DFT results

LiAlHO in Cm, #8 by r2SCAN+rVV10 => mean atomic volume 9 Å³ per atom
Zr2Mn5Sn3 in I4/mmm, #139 by r2SCAN => mean atomic volume 19 Å³ per atom
Mn3Ni24Ge5 in R-3m, #166 by r2SCAN => mean atomic volume 11 Å³ per atom
TiTa15Fe32Al16 in Im-3m, #229 by r2SCAN => mean atomic volume 13 Å³ per atom
Lu2CuNiO5 in Pmc2_1, #26 by r2SCAN+U => mean atomic volume 13 Å³ per atom
SrC2 in C2/m, #12 by r2SCAN => mean atomic volume 19 Å³ per atom [experiment: SrC2 (I4/mmm): volume = 19.09 Å³/atom (diffraction)]
VNi3P3 in P2_1/m, #11 by r2SCAN+rVV10 => mean atomic volume 12 Å³ per atom
BiPtS3 in P21/m by r2SCAN+rVV10 => mean atomic volume 22 Å³ per atom